Simulation summary

GGA-PBE run on Pb4SeSTe2 (P2/m) finished: calculated E_gap = 0.5 eV
GGA-PBEsol run on SnHfSr2O6 (I4/m) finished: calculated E_gap = 4.1 eV
DFT-LDA run on GeIn2S2Te2 (I-4m2) finished: calculated E_gap = 0.0 eV
RPBE run on WZrC2 (R-3m) finished: calculated E_gap = 0.0 eV
r2SCAN+rVV10 run on CuP2SbSe6 (C2) finished: calculated E_gap = 1.1 eV
LAK run on WTiN (Cm), -1.5% biaxial strain in the (001) plane finished: calculated E_gap = 0.0 eV
GGA-PBEsol run on rock-salt CdTe (Fm-3m), +0.5% biaxial strain in the (001) plane finished: calculated E_gap = 0.0 eV [expt.: unstrained CdTe (F-43m): band gap 1.44 eV]
PW91 run on Pb2SeTe (R-3m) finished: calculated E_gap = 0.6 eV [expt.: PbSe0.5Te0.5 (alloy, Fm-3m): band gap 0.3 eV (300 K, optical gap)]
GGA-PBE run on SrCaTi2O6 (Imm2) finished: calculated E_gap = 2.2 eV
HSE06+D3(BJ)-ATM run on In4S3Se3 (P2/m), -3% biaxial strain in the (001) plane finished: calculated E_gap = 0.7 eV
GGA-PBE run on eta-Sn4Au (Ccce), -2.25% biaxial strain in the (001) plane, other dimensions held finished: calculated E_gap = 0.0 eV
DFT-LDA run on TiZrSr2O6 (Pmm2), on the lattice of Ba2ZrTiO6 finished: calculated E_gap = 2.3 eV
DFT-LDA run on Heusler Co2ZnGe, at 8 GPa finished: calculated E_gap = 0.0 eV
r²SCAN run on Co2FeMoP2 (P-62m), +3% uniaxial strain along [0001] finished: calculated E_gap = 0.0 eV
r²SCAN run on Bi2GaZnHg (P2/m) finished: calculated E_gap = 0.0 eV
optB88-vdW run on WSSe (P-3m1), +2.4% uniaxial strain along [1-100] finished: calculated E_gap = 0.8 eV [expt.: WSSe (P3m1): optical gap 1.9 eV (film, 1 layer, 0 K, photoluminescence)]
PBE+D3(BJ) run on Sn4S7Se (Pm), +3% uniaxial strain along [100], other dimensions held finished: calculated E_gap = 0.7 eV
GGA-PBE run on Ca3BiNbO7 (I4mm) finished: calculated E_gap = 0.0 eV
GGA-PBEsol run on Chevrel-phase SnMo6S8, +1.6% biaxial strain in the (10-10) plane, other dimensions held finished: calculated E_gap = 0.0 eV [expt.: unstrained SnMo6S8 (R-3): band gap 0 eV (a metal, no gap)]
GGA-PBEsol run on Al2PAs (R3m), +0.5% uniaxial strain along [0001] finished: calculated E_gap = 1.2 eV
DFT-LDA run on CuPbRb2Br6 (Fm-3m) finished: calculated E_gap = 0.0 eV
optB88-vdW run on Nb2ZrN3 (P-3m1) finished: calculated E_gap = 0.0 eV
r²SCAN run on SrAl2HfO6 (P4/mmm) finished: calculated E_gap = 2.6 eV
PBEsol+D3 run on Ga2SeS (P63mc), -1% uniaxial strain along [1-100] finished: calculated E_gap = 1.1 eV
GGA-PBEsol run on ZrHf4C5 (R-3m), -0.75% biaxial strain in the (0001) plane finished: calculated E_gap = 0.0 eV
rev-vdW-DF2 run on MgSn3S4 (Pmm2), at 4.5 GPa finished: calculated E_gap = 0.0 eV
HSE run on CdI2-type MnI2, at 4 GPa (remark: not the ground state) finished: calculated E_gap = 2.6 eV [expt.: MnI2 (P-3m1): band gap 4.4 eV (film, 1 layer, scanning tunnelling microscopy and spectroscopy)]
GGA-PBE run on TiTa5C6 (C2/m), -1.2% biaxial strain in the (001) plane finished: calculated E_gap = 0.0 eV
LAK run on WAlN2 (Imm2), on the lattice of VWN2 finished: calculated E_gap = 0.0 eV
HSE run on AlInO2 (P63/mmc) finished: calculated E_gap = 0.0 eV
revPBE run on PdSeS (P21/c), -0.8% biaxial strain in the (010) plane (remark: doubtful: the gap is so narrow that the bands may be crossed or inverted) finished: calculated E_gap = 0.1 eV [expt.: unstrained PdSeS (alloy, Pbca): band gap 0.65 eV]
GW (G0W0 from PBE) run on wurtzite ZnSe, +3% biaxial strain in the (0001) plane finished: calculated E_gap = 2.2 eV [expt.: unstrained ZnSe (wurtzite, P63mc): band gap 2.8 eV (300 K, direct)]